Crystal & Space group & Case & Functional & Result & expt. \\
\hline
InIBr2 & C2/m & - & HSEsol & volume 35.1 Å³ per atom & - \\
FrAlHBr3 & P2_1/c & - & HSE06+D3 & calculated band gap 6.33 eV & - \\
Ag2TcCl6 & R-3 & - & hybrid DFT (HSE06) & calculated band gap 2.62 eV & - \\
Eu(PF6)Cl & R3m & - & the free ion's multiplets & free f ion's effective moment at 300 K 7.9 μB & - \\
AgAuBr2Cl2 & C2/c & - & rev-vdW-DF2 & formation energy -0.36 eV per atom & - \\
ScSeBr & Pmmn & - & an optimally tuned hybrid (PBE-based, with a spin-orbit correction) & calculated excess of the least direct gap over the band gap, by the optimally tuned hybrid 0.05 eV & - \\
Na2MgGaF6 & R-3 & - & r²SCAN+U & density 3.40 g/cm³; energy above competing phases 232 meV/atom & - \\
Li6Mg4O7 & R-3m & - & DFT (r2SCAN) & bulk modulus 122 GPa & - \\
defect chalcopyrite cadmium gallium sulfide & - & - & DFT-PBE & formation energy -0.70 eV per atom & - \\
MgZn2AlN3 & P2/m & - & an optimally tuned hybrid (PBE-based, with a spin-orbit correction) & calculated excess of the least direct gap over the band gap, by the optimally tuned hybrid 0.00 eV & - \\
Li2AgBi & F-43m & - & hybrid DFT (HSE06) & density 7.01 g/cm³; energy above competing phases -10 meV/atom & - \\
WCo3B2 & P6/mmm & - & DFT-PBE & net magnetic moment 0.00 μB per atom & - \\
Zr2Re3Co & R-3m & - & DFT (r2SCAN) & density 13.33 g/cm³; cohesive energy 6.82 eV/atom; states at Fermi level 0.677 per eV per atom & - \\
V2IrB2 & Pnnm & - & DFT (r2SCAN) & density 10.37 g/cm³; energy above competing phases 48 meV/atom; cohesive energy 6.52 eV/atom; states at Fermi level 0.50 per eV per atom & - \\
EuBe2Ge2 & I4/mmm & - & DFT (r2SCAN) & net magnetic moment 1.40 μB per atom & - \\
Fe3BN3 & P4mm & double counting: fixed, kelvin: 600 & PBEsol+DMFT at 600 K with a fixed double counting, paramagnetic & paramagnet's gap by DMFT 0.0 eV; paramagnet's largest lasting local moment along one axis by DMFT 3.3 μB; largest instantaneous local moment along one axis by DMFT 3.38 μB & - \\
Li2MnF4 & Aea2 & - & r²SCAN+U & net magnetic moment 0.00 μB per atom & - \\
V11Ir2Si3 & Pmm2 & - & DFT (r2SCAN) & net magnetic moment 0.00 μB per atom & - \\
Pb3UO6 & P21/c & - & r²SCAN+rVV10 & volume 16.4 Å³ per atom & Pb3UO6 (Pnma): volume 17.39 Å³/atom (diffraction) \\
CrVO4-type gallium(III) phosphate & - & - & DFT (r2SCAN) & density 4.43 g/cm³; energy above competing phases 29 meV/atom; cohesive energy 5.21 eV/atom & GaPO4 (trigonal (quartz form), P3121): density 3.54 g/cm³ (X-ray density) \\
D019 cerium trialuminide & - & - & DFT-PBE & net magnetic moment 0.13 μB per atom & - \\
CuScZr2S6 & P-31m & - & DFT (r2SCAN) & density 3.94 g/cm³; energy above competing phases 60 meV/atom; cohesive energy 5.34 eV/atom & - \\
La2PH3 & P-3m1 & - & r²SCANh & net magnetic moment 0.00 μB per atom & - \\
YMnPt & Imma & - & DFT (r2SCAN) & density 10.04 g/cm³; energy above competing phases 73 meV/atom; cohesive energy 5.18 eV/atom; states at Fermi level 0.70 per eV per atom & - \\
CsPbBrCl2 perovskite & P4/mmm & - & r²SCAN+rVV10 & net magnetic moment 0.00 μB per atom & - \\
LiFeNbO4 & Cm & - & r²SCAN+U & calculated band gap 1.55 eV & - \\
Sr5PdZn4 & P-1 & - & DFT (r2SCAN) & volume 30.5 Å³ per atom & - \\
Li2Si4O9 (lithium tetrasilicate) & C2 & - & DFT (r2SCAN) & formation energy -2.85 eV per atom & - \\
La3FeO6 & Cmc21 & - & r²SCAN+U & calculated band gap 3.19 eV & - \\
L12 Pt3Pb & Pm-3m & - & DFT (r2SCAN) & shear modulus 46.8 GPa; Young's modulus 130 GPa & - \\
Zr8O & Fm-3m & - & DFT (r2SCAN) & density 6.58 g/cm³; cohesive energy 5.98 eV/atom; states at Fermi level 1.056 per eV per atom & - \\
TaSiB & Cmcm & - & DFT (r2SCAN) & formation energy -0.55 eV per atom & - \\